Calculated properties

crystal & space group & system & theory & remark & result & observed \\
\hline
monoclinic cobalt platinum nickel germanide Co$_2$PtNiGe$_8$ & C2/m & - & r²SCAN & - & shortest distance from Pt to its first shell of neighbours 2.559 Å; longest distance from Pt to its first shell of neighbours 2.606 Å & - \\
monoclinic yttrium scandium tantalum oxide YScTa$_2$O$_8$ & C2 & - & GGA-PBE & doubtful: it includes the strain energy of another functional's geometry & formation energy -3.2 eV/atom & - \\
cubic Ga$_2$NAs & F$\bar{4}$3m & - & GGA-PBEsol & - & volume 17 Å³/atom & - \\
rhombohedral intermetallic NiFe & R$\bar{3}$m & - & LDA (VWN) & - & density of states within about 0.2 eV of the Fermi level 1.231 states/eV per atom; spin polarisation near the Fermi level -46.99 %; largest spin moment on one atom 2.547 μB & NiFe (alloy, Fm-3m): ordered moment = 2.6 μB (for Fe, neutron diffuse scattering) \\
Mn2P & P-62m & - & SevenNet-0 (machine-learned potential) & - & volume 12 Å³/atom & volume = 12.26 Å³/atom (diffraction) \\
proustite (Ag$_3$AsS$_3$) & - & -2.4% biaxial strain in the (0001) plane & TPSS & - & calculated smallest direct gap 1.413 eV & unstrained Ag3AsS3 (R3c): smallest direct gap = 2.17 eV (optical absorption) \\
trigonal cobalt nickel silicide Co$_2$NiSi$_6$ & P$\bar{3}$m1 & +2.4% uniaxial strain along [0001] & GGA-PBEsol & - & density of states within about 0.2 eV of the Fermi level 0.242 states/eV per atom & - \\
RbMnTe2 & I-4m2 & -1.5% biaxial strain in the (001) plane & PET-OMat-S (machine-learned potential) & - & energy relative to the unstrained cell 0.751 meV/atom; mean in-plane stress, positive in tension -0.216 GPa & - \\
Hf2CN & C2/m & C2/m order & r²SCAN & doubtful: it includes the strain energy of another functional's geometry & formation energy -1.4 eV/atom & - \\
spinel MnIn$_2$O$_4$ & - & -0.75% biaxial strain in the (001) plane & GGA-PBE & - & magnetic moment 0.0 μB/atom & - \\
hcp Lu & - & - & r²SCAN & - & volume 29 Å³/atom & volume = 29.69 Å³/atom (diffraction) \\
LiC & Immm & - & GGA-PBEsol & - & formation energy 0.1 eV/atom & formation enthalpy = -59.5 kJ/mol for Li2C2 (orthorhombic, 298.15 K) \\
orthorhombic SnGeN$_2$ & Ima2 & -1.5% biaxial strain in the (010) plane & PBE0@PBE & - & calculated smallest direct gap 2.679 eV & - \\
orthorhombic sodium chromium oxide Na$_2$CrO$_2$ & Immm & - & GGA-PBE & - & density of states within about 0.2 eV of the Fermi level 0.585 states/eV per atom; spin polarisation near the Fermi level 77.22 %; largest spin moment on one atom 2.882 μB & - \\
orthorhombic GeSiO$_4$ & C222$_1$ & +2% biaxial strain in the (001) plane & GGA-PBEsol & - & energy relative to the unstrained cell 1.636 meV/atom; mean in-plane stress, positive in tension 1.010 GPa & - \\
orthorhombic sodium gadolinium vanadium oxide NaGdVO$_4$ & Pbcm & - & PBE+U & - & calculated gap between filled and empty bands at the mesh's k-points, which can be wider than the band gap (0 if under 0.1 eV) 1.86 eV & - \\
tetragonal H$_2$Se & P4$_2$nm & - & r2SCAN+D3(BJ) & - & density 2.700 g/cm³; mean distance to the nearest neighbour 1.480 Å; lattice constant a 4.846 Å; lattice constant c 4.242 Å; mean distance from the Se site to its 2 nearest neighbours 1.480 Å & H2Se (phase not stated): density = 2.456 g/cm³ (103 K) \\
Bi2O2Se & I4/mmm & - & GGA-PBEsol & - & elastic constant C33 126.6 GPa; elastic constant C44 18.58 GPa & - \\
tetragonal hafnium zirconium oxide HfZrO$_4$ & I4$_1$/a & - & GGA-PBE & - & density 8.112 g/cm³; mean distance to the nearest neighbour 2.067 Å; lattice constant a 5.104 Å; lattice constant c 10.49 Å & - \\
trigonal BiGe$_2$SbTe$_5$ & P3m1 & - & HSE03 & - & calculated smallest direct gap 0.728 eV & - \\
B2 AuZn & - & +1.5% shear strain between [001] and [110] & PBE+D4 & - & calculated band gap 0.0 eV & unstrained AuZn (CsCl type, Pm-3m): band gap = 0 eV (a metal, no gap) \\
trigonal magnesium zinc oxide MgZnO$_2$ & P3m1 & +1.5% biaxial strain in the (0001) plane, other dimensions held & GGA-PBEsol & - & calculated smallest direct gap 1.732 eV & MgZnO2 (alloy, P63mc): band gap = 4.5 eV (film) \\
orthorhombic Al$_3$Sb$_2$P & Cmc2$_1$ & - & MACE-MPA-0 (machine-learned potential) & - & volume 26 Å³/atom & - \\
rhombohedral strontium magnesium chloride SrMgCl$_4$ & R$\bar{3}$m & - & GGA-PBE & - & lowest optical phonon at the zone centre (negative if imaginary) -137.3 cm⁻¹; mean electronic relative permittivity 3.112; long-wavelength refractive index (mean over directions) 1.764; birefringence (extraordinary less ordinary index) -0.014 & - \\
hexagonal tungsten tin sulfide WSnS$_4$ & P$\bar{6}$m2 & - & PBE+D3(BJ) & - & lattice constant a 3.361 Å; lattice constant c 11.97 Å; density 6.106 g/cm³; mean distance to the nearest neighbour 2.500 Å; shortest distance from S to its first shell of neighbours 2.457 Å; longest distance from S to its first shell of neighbours 2.543 Å & - \\
orthorhombic tantalum titanium vanadium oxide TaTi$_2$VO$_8$ & Pmmm & - & SCAN & - & magnetic moment 0.2 μB/atom & - \\
tetragonal CsKY$_2$Cd$_2$N$_4$ & I$\bar{4}$2m & -1.6% biaxial strain in the (001) plane & r2SCAN+rVV10 & - & calculated smallest direct gap 1.471 eV & - \\
hexagonal La$_2$O$_3$ & - & +3% biaxial strain in the (0001) plane, other dimensions held & revPBE & - & energy relative to the unstrained cell 25.73 meV/atom; mean in-plane stress, positive in tension 7.467 GPa & - \\
orthorhombic H$_2$SeO$_4$ & P2$_1$2$_1$2$_1$ & -0.5% uniaxial strain along [010] & MACE-MPA-0+D3(BJ) (machine-learned potential) & - & energy relative to the unstrained cell 0.035 meV/atom; uniaxial stress, positive in tension -0.186 GPa & - \\
LiSbSe2 & Cmme & - & DFT-LDA & - & calculated band gap 0.0 eV & - \\
Ba2ZrTiO6 & P4/mmm & - & GGA-PBE & doubtful & hole mass (harmonic mean over directions) 1.277 m_e & - \\
rock-salt GeS & Fm$\bar{3}$m & at 5 GPa & GGA-PBEsol & doubtful; without LO-TO splitting & highest zone-center phonon 39 cm-1 & - \\